First-principles data

trigonal Li3LaBi2 in #164; r2SCAN+rVV10; average volume per atom 24.2 A^3/atom; vs lab value: volume = 24.06 Å³/atom (200 K, diffraction)
tetragonal SrTaO2N (strontium tantalum oxynitride) in #127; DFT-PBE; average volume per atom 13.2 A^3/atom
tetragonal VCr4GaSi2 in #140; DFT-r2SCAN; average volume per atom 13.4 A^3/atom
monoclinic La2Hf2N7 in #12; DFT-r2SCAN; average volume per atom 14.6 A^3/atom
monoclinic PtPoO4 in #14; r2SCAN+rVV10; average volume per atom 12.0 A^3/atom
tetragonal KMgTlAs2 in #119; HSEsol; average volume per atom 27.2 A^3/atom
tetragonal Be2GeO4 in #122; DFT-r2SCAN; average volume per atom 8.7 A^3/atom
orthorhombic Tl2PdSe2 in #55; DFT-r2SCAN; average volume per atom 26.2 A^3/atom
Cs2SnI6 in Fm-3m; DFT-r2SCAN; average volume per atom 46.1 A^3/atom; vs lab value: volume = 43.67 Å³/atom (293 K, diffraction)
trigonal BAsH2 in #156; DFT-r2SCAN; average volume per atom 12.9 A^3/atom
tetragonal OsBe3 in #139; DFT-r2SCAN; average volume per atom 9.5 A^3/atom
orthorhombic Na2MgGe in #63; DFT-PBE; average volume per atom 26.8 A^3/atom
TlLuSn2S4 in R3m, no spin; r2SCAN+rVV10; average volume per atom 25.0 A^3/atom
tetragonal K2Li2TiS4 in #121; r2SCAN+rVV10; average volume per atom 28.5 A^3/atom
rhombohedral LaMg3Sb3 in #148; r2SCAN+rVV10; average volume per atom 30.8 A^3/atom
Fe2Ir in P4/nmm; DFT-r2SCAN; average volume per atom 13.0 A^3/atom
orthorhombic CsLi2FeF6 in #71; r2SCAN+U; average volume per atom 14.5 A^3/atom
Ba2Mg14Cd3 in R-3m; DFT-r2SCAN; average volume per atom 25.6 A^3/atom
Zr2Fe3Co in R-3m; DFT-PBE; average volume per atom 14.1 A^3/atom
face-centered cubic aluminum; DFT-PBE; average volume per atom 16.5 A^3/atom; vs lab value: volume = 16.41 Å³/atom (diffraction)
monoclinic AlHfTaO6 in #12; DFT-PBE; average volume per atom 12.7 A^3/atom
triclinic Cs2(O2)(OH)·H2O in #1; DFT-r2SCAN; average volume per atom 16.9 A^3/atom
rhombohedral LiHoO2 in #166; DFT-r2SCAN; average volume per atom 12.0 A^3/atom
orthorhombic LiTlS2 in #33; DFT-r2SCAN; average volume per atom 23.9 A^3/atom